{"compound": "cesium strontium trifluoride", "space_group": "R-3c", "method": "vdW-DF-cx", "formation energy [eV/atom]": -3.71}
{"compound": "rutile titanium(IV) oxide", "space_group": "P4_2/mnm", "system": "biaxially strained by +3% in the (001) plane", "method": "Buckingham (force field)", "cell volume per atom [Å3/atom]": 10.5, "experiment": "unstrained TiO2 (P42/mnm): volume = 10.39 Å³/atom (diffraction)"}
{"compound": "Bi2GaLaO6", "space_group": "R3", "method": "r²SCAN+rVV10", "formation energy [eV/atom]": -2.04}
{"compound": "B2NP", "space_group": "R3m", "system": "biaxially strained by +2% in the (0001) plane", "method": "LDA", "lowest optical-branch frequency at the BZ center (negative for an imaginary mode) [cm⁻¹]": 291.4}
{"compound": "δ-AuSn", "method": "GGA-PBE", "ρ_calc [g/cm^3]": 10.97, "average nearest-neighbor distance ⟨dNN⟩ [Å]": 2.873, "unit-cell edge length a [Å]": 4.415, "unit cell dimension c [Å]": 5.661, "mean bond length between the Au site and its 8 nearest neighbours [Å]": 2.894, "experiment": "density = 11.833 g/cm³ (287.8 K, specific gravity of alloy at this composition), a = 4.322, c = 5.523 Å (NiAs type, 298 K)"}
{"compound": "CdFeSm4", "space_group": "F-43m", "method": "GGA-PBE", "unit-cell edge length a [Å]": 13.69}
{"compound": "O6SnSr2Ti", "space_group": "I4/m", "method": "GGA-PBEsol", "remark": "without LO-TO splitting", "highest optical phonon frequency at Γ [cm⁻¹]": 784}
{"compound": "GaInO3", "space_group": "R32", "method": "GGA-PBE", "unit-cell edge length a [Å]": 5.340, "unit cell dimension c [Å]": 14.11, "ρ_calc [g/cm^3]": 6.650, "average nearest-neighbor distance ⟨dNN⟩ [Å]": 2.055}
{"compound": "SeTeW", "system": "free-standing 2D crystal, in-plane strain: +1%, biaxial", "method": "GGA-PBE", "lowest optical-branch frequency at the BZ center (negative for an imaginary mode) [cm⁻¹]": 135.4}
{"compound": "F4NaSc", "space_group": "R-3m", "system": "[0001] axis strained uniaxially by +1.6%", "method": "GGA-PBE", "remark": "doubtful", "hole eff. mass (directional harmonic avg.) [mₑ]": 2.946}
{"compound": "Al6CoCu4Ru", "space_group": "P2/m", "system": "under an applied pressure of 3 GPa", "method": "PW91", "cell volume per atom [Å3/atom]": 13.7}
{"compound": "STe2V2", "space_group": "P-6m2", "system": "opposite spins on successive (11-20) layers", "method": "HSE", "calculated electronic band gap [eV]": 0.00}
{"compound": "Cu2NiPt", "space_group": "R3m", "method": "GGA-PBEsol", "remark": "doubtful", "magnetic moment [μB/atom]": 0.07}
{"compound": "strontium zirconium trioxide", "space_group": "Pnma", "system": "biaxially strained by +1.5% in the (001) plane", "method": "GGA-PBEsol", "cell volume per atom [Å3/atom]": 13.9, "experiment": "unstrained SrZrO3 (Pnma): volume = 13.79 Å³/atom (diffraction)"}
{"compound": "GaIn7Se7Te", "space_group": "P3m1", "method": "PBE+D3(BJ)", "cell volume per atom [Å3/atom]": 29.4}
{"compound": "Cu3Mg2O5", "space_group": "R3m", "method": "rSCAN", "N(E) within ~0.2 eV of EF [states/eV per atom]": 0.722}
{"compound": "wurtzite zinc monosulfide", "system": "+1.5% biaxial strain parallel to (10-10), zero out-of-plane strain", "method": "GGA-PBEsol", "hole eff. mass (directional harmonic avg.) [mₑ]": 0.443, "strain-induced change in total energy [meV/atom]": 4.334, "⟨σ∥⟩ (tension positive) [GPa]": 2.602, "experiment": "unstrained ZnS (P63mc): hole mass = 1.4 m_e (along c, top)"}
{"compound": "aluminum monophosphide", "space_group": "F-43m", "system": "in the unit cell of AlAs", "method": "GGA-PBE", "remark": "without LO-TO splitting", "highest optical phonon frequency at Γ [cm⁻¹]": 368, "experiment": "unstrained AlP (F-43m): zone-centre TO phonon = 54.6 meV (300 K)"}
{"compound": "O2SnZn", "space_group": "Pm", "method": "HSE06@PBE", "calculated electronic band gap [eV]": 1.48}
{"compound": "AgO2Sb", "space_group": "Pmc2_1", "method": "GGA-PBE", "hole eff. mass (directional harmonic avg.) [mₑ]": 0.342}
{"compound": "ClCuTe2", "system": "free-standing 2D crystal, in-plane strain: +2.4%, biaxial", "method": "HSE06+D3(BJ)", "electron affinity (EA) [eV]": 4.01}
{"compound": "MoN4Nb2Zr", "space_group": "Cm", "method": "WC", "N(E) within ~0.2 eV of EF [states/eV per atom]": 0.321}
{"compound": "Ag2NiPdSn4", "space_group": "P-3m1", "method": "GGA-PBEsol", "N(E) within ~0.2 eV of EF [states/eV per atom]": 0.396}
{"compound": "Al5Cu", "space_group": "P-3m1", "system": "[0001] axis strained uniaxially by -3%", "method": "GGA-PBEsol", "cell volume per atom [Å3/atom]": 15.2}